Computed values

Calculations on RuIr2Co(100) surface (space group I4/mmm) (t_film = 7.5 Å) with r2SCAN yield a N(E) within ~0.2 eV of EF of 1.083 states/eV per atom, a spin polarisation near the Fermi level of -8.07 % and a maximum spin magnetic moment on a single atom of 2.087 μB.
With LDA, we obtain for the (010) surface of CsBr3 (space group Pnma) (13.1 Å film) (remark: doubtful: it includes the strain energy of another functional's geometry) a γ_surf of 0.11 J m-2.
Calculations on IrAgCu6 (space group P4/mmm) with LDA yield a N(E) within ~0.4 eV of EF of 0.597 states/eV per atom.
Calculations on a Sn atom occupying an Al lattice site in tetragonal Pt3Al (space group P4/mbm) (1/8 substitution) with PBEsol yield a ΔE_sub of 1.37 eV.
Calculations on a neutral Sr vacancy in SrSe2 (space group C2/c) (24-site supercell, μ_Se at the Se-rich limit) with LDA (remark: doubtful: it includes the strain energy of another functional's geometry) yield a formation energy E_f of 2.37 eV.
Calculations on Mg4Zn4S5Te3 (space group P3m1) with HISS yield a computed widest band gap in the vicinity of the Fermi level of 1.371 eV and a computed electronic gap between occupied and empty levels of 1.371 eV.
With r2SCAN, we obtain for Sn2Si5C6Ge (space group Cm) an a of 11.15 Å, a unit cell dimension b of 3.196 Å, a length of lattice vector c of 10.11 Å and a β (conventional cell) of 95.57 degrees.
Calculations on a Zn atom occupying a Pd lattice site (site 1 of 2) in Co3PtPd2 (space group P3m1) (25% Zn doping) with r2SCAN+rVV10 yield a N(E) within ~0.4 eV of EF of 0.858 states/eV per atom, a spin polarisation near the Fermi level of -61.95 %, a net spin magnetisation per cell of 12.78 μB and a maximum spin magnetic moment on a single atom of 2.143 μB.
Calculations on a neutral Pd-on-Ir antisite defect in IrPd3 (space group I4/mmm) (32 atoms per supercell) with BEEF-vdW yield a N(E) within ~0.4 eV of EF of 1.490 states/eV per atom.
With MACE-MPA-0+D3(BJ) (machine-learned potential), we obtain for wolframite-type ScTaO4 (space group P2/c) a Voigt–Reuss–Hill shear modulus of 71.19 GPa, an E_VRH of 187.6 GPa, a VRH Poisson's ratio of 0.318, a longitudinal wave velocity of the polycrystalline aggregate of 6.248 km s⁻¹, a polycrystalline shear wave velocity of 3.230 km s⁻¹ and a Debye temperature ΘD from the average sound velocity of 473.4 K.
With sX-LDA, we obtain for a neutral Se-on-Te antisite in Ge4Se3Te (space group Pm) (32-atom cell) a computed widest band gap in the vicinity of the Fermi level of 1.050 eV and a computed electronic gap between occupied and empty levels of 1.050 eV.
Calculations on ThS2(311) surface (space group Fm-3m) (t_film = 11.9 Å) with r2SCAN yield a γ_surf of 1.00 J m-2.
Calculations on MoPt3(110) surface (space group Pmmm) (t_film = 4.5 Å) with EAM (force field) yield a γ_surf of 2.11 J m-2.
Calculations on Ag2S(001) surface (space group P2_12_12_1) (t_film = 3.5 Å) with r2SCAN yield a CBM depth below vacuum of 3.99 eV. Experimentally, Ag2S (P21/c) has an electron affinity of 3.66 eV.
With PET-OMAD-S (machine-learned potential), we obtain for a neutral In-on-Ga antisite (site 1 of 5) in InGa7P2As6 (space group Cmm2) (32-atom cell, from the pure elements) a formation energy E_f of 0.33 eV.
With M05, we obtain for K2TlAgH4 (space group Imm2) a computed VBM–CBM gap of 2.85 eV.
Calculations on Ti3Ta(100) surface (space group Imm2) (t_film = 4.2 Å) with PBEsol yield a γ_surf of 2.18 J m-2.
Calculations on a Zn atom occupying a Mg lattice site (site 1 of 2) in Mg3Sc9O2 (space group P-3m1) (1/6 substitution) with PBEsol yield a N(E) within ~0.4 eV of EF of 0.961 states/eV per atom.
Calculations on a Mn atom occupying a Hg lattice site in cinnabar-type HgSe (1/12 substitution) with r2SCAN+rVV10 yield a computed widest band gap in the vicinity of the Fermi level of 0.769 eV and a computed electronic gap between occupied and empty levels of 0.769 eV. Experiment gives undoped HgSe (F-43m) a band gap of 0.0 eV (zero-gap material).
Calculations on a neutral Al vacancy in CdAl2Te4 (space group P-42m) (28 atoms per supercell) with r2SCAN+D3(BJ)-ATM yield a computed electronic gap between occupied and empty levels of 0.000 eV.
Calculations on a Sn atom occupying a Sb lattice site in Zn2Si2As3Sb (space group C2) (1/4 substitution) with TASK (remark: doubtful) yield a net spin magnetisation per cell of 0.201 μB and a maximum spin magnetic moment on a single atom of 0.058 μB.
Calculations on a Cu atom occupying an Ag lattice site (6-fold site) in LaAg5 (space group P6/mmm) (1/30 substitution) with SevenNet-l3i5 (machine-learned potential) yield a ΔE_sub of 0.12 eV.
Calculations on YAuGe (space group Cmc21) with PET-OMAD-S (machine-learned potential) yield a V/N of 20.2 Å3/atom. In experiments on YAuGe (P63mc), the volume is 20.52 Å³/atom (diffraction).
With HSE06, we obtain for the (10-11) surface of alpha-Ti (space group P63/mmc) (15.4 Å film) a N(E) within ~0.2 eV of EF of 0.686 states/eV per atom.
Calculations on CaGa3Al (space group I4mm) with r2SCAN yield a N(E) within ~0.4 eV of EF of 0.203 states/eV per atom.
Calculations on a neutral O interstitial in CrFe4Ir (space group F-43m) (24-atom cell, from the pure elements) with PBEsol (remark: doubtful: the cells may differ in a second way, such as a distortion that only some of them made, so their differences needn't come from the stated change) yield a formation energy E_f of 0.88 eV.
Calculations on Hf3Sn5B4N4 (space group Cm) with AM05 yield a N(E) within ~0.4 eV of EF of 0.312 states/eV per atom.
With r2SCAN, we obtain for a neutral Ta vacancy (site 1 of 4) in Ta5MoN6 (space group P-6) (36-atom cell, from the pure elements) a formation energy E_f of 3.13 eV.
With r2SCAN, we obtain for a neutral Au-on-Sn antisite in AgAuSn (space group F-43m) (24-atom cell) a mean radial shift ⟨Δr⟩ of the defect's first neighbours (negative if inward) of 0.042 Å and a largest displacement of a host atom of 0.088 Å.
Calculations on the (11-20) surface of FePt2Au (space group R-3m) (8.3 Å film) with HSE06 yield a computed VBM–CBM gap of 0.00 eV.
Calculations on V2Pt3(110) surface (space group I4/mmm) (t_film = 7.6 Å) with HSEsol yield a N(E) within ~0.2 eV of EF of 0.735 states/eV per atom.
Calculations on a neutral Ga-on-Al antisite defect (next to 1 N) in Ga2AlNP2 (space group Cm) (36 atoms per supercell) with r2SCAN yield a mean radial shift ⟨Δr⟩ of the defect's first neighbours (negative if inward) of 0.015 Å and a largest displacement of a host atom of 0.031 Å.